Computed values

| Compound | Space group | Case | Functional | Remark | Electron effective mass m* [m_0] | measured |
|---|---|---|---|---|---|---|
| Zn3InGaO6 | R3m | at 3 GPa | DFT-PBEsol | - | 0.18 | Zn3InGaO6 (R-3m) at ambient pressure: electron mass = 0.2 m_e (Seebeck coefficient against carrier density) |
| Sr2TiSnO6 | P4mm | - | RPBE | - | 2.86 | - |
| orthorhombic Zr2LaKO6 | Imm2 | - | DFT-PBE | - | 1.07 | - |
| β-BiI | - | +1.2% biaxial strain in the (100) plane | r2SCAN+D3(BJ) | - | 0.20 | BiI (C2/m): electron mass = 0.15 m_e (2.6e+18 carriers per cm³, in the basal plane, Shubnikov-de Haas cyclotron mass) |
| tetragonal Hf2LaNaO6 | I-42m | - | DFT-PBE | doubtful | 1.44 | - |
| monoclinic Al4Zn3Mg3N8 | C2 | +1.5% uniaxial strain along [010] | DFT (r2SCAN) | - | 0.24 | - |
| ZnSnO2 | P4mm | - | PBE+D3(BJ) | doubtful | 0.32 | - |
| PbCdF4 | P4/mmm | +3% uniaxial strain along [110] | PW91 | - | 0.51 | - |
| monoclinic Ga3In2N5 | C2 | -3% uniaxial strain along [010], other dimensions held | DFT-PBEsol | - | 0.09 | - |
| β-Ge3N4 | P63/m | +3% biaxial strain in the (0001) plane | DFT-PBEsol | - | 0.21 | - |
| Ga4TeSeS2 | P3m1 | +1.6% biaxial strain in the (0001) plane, other dimensions held | vdW-DF2 | doubtful: the gap is so narrow that the bands may be inverted | 0.10 | - |
| rhombohedral ZnGeN2 | R-3m | - | PBE+D3 | - | 0.41 | - |
| monoclinic Zr2As3PS12 | Pm | +2.25% shear strain between [001] and [010] | DFT (LDA) | - | 0.75 | - |
| ScAlO3 | P4/mbm | - | DFT (r2SCAN) | - | 0.81 | - |
| Sc2TaNbO8 | P2 | +2.25% shear strain between [010] and [100] | DFT-PBE | - | 2.09 | - |
| WMoS4 | Pmma | at 2 GPa | PBE+D3(BJ) | - | 0.57 | - |
| huntite-type Fe3LaB4O12 | - | -0.75% biaxial strain in the (0001) plane | DFT (r2SCAN) | not the ground state; doubtful | 8.51 | - |
| tetragonal ZrHfMg2O6 | P4/mmm | - | DFT-PBEsol | - | 0.24 | - |
| SiGeN2O | P21 | +2% biaxial strain in the (100) plane | DFT-PBEsol | - | 0.41 | - |
| rhombohedral Al3GaZnMgO8 | R3m | +0.8% biaxial strain in the (0001) plane | DFT-PBEsol | - | 0.32 | - |
| In4Se3S | P3m1 | - | PBEsol+D3(BJ) | - | 0.07 | - |
| orthorhombic ZnNaHBr2 | Pmmm | - | DFT-PBEsol | - | 0.69 | - |
| MoWTe4 | - | ultrathin sheet, +6% uniaxial strain along a shortest lattice vector | vdW-DF-cx | - | 0.38 | - |
| trigonal Au3CsS2 | P-3m1 | - | DFT-PBE | - | 0.42 | - |
| monoclinic AlIn3Sc3N7 | Cm | +2% biaxial strain in the (001) plane | DFT (r2SCAN) | doubtful | 0.53 | - |
| Ga2InN3 | R3 | - | DFT-PBEsol | - | 0.10 | - |
| LuF3 | P-3m1 | +2.4% biaxial strain in the (0001) plane | DFT-PBE | - | 0.52 | - |
| rhombohedral Zn2Mg5O7 | R-3m | -1.5% uniaxial strain along [11-20] | optB88-vdW | - | 0.34 | - |
| rhombohedral AlGaSc2O6 | R3 | - | MS2 | - | 2.50 | - |
| cubic WCaBa2O6 | - | +1.6% biaxial strain in the (001) plane | GLLB-SC | - | 1.21 | - |
| Al3Ga2P3Sb2 | R3m | - | DFT (r2SCAN) | doubtful: the gap is so narrow that the bands may be inverted | 0.15 | - |
| tetragonal SnHfTe4 | I-4 | - | DFT-PBEsol | doubtful: the gap is so narrow that the bands may be inverted | 0.62 | - |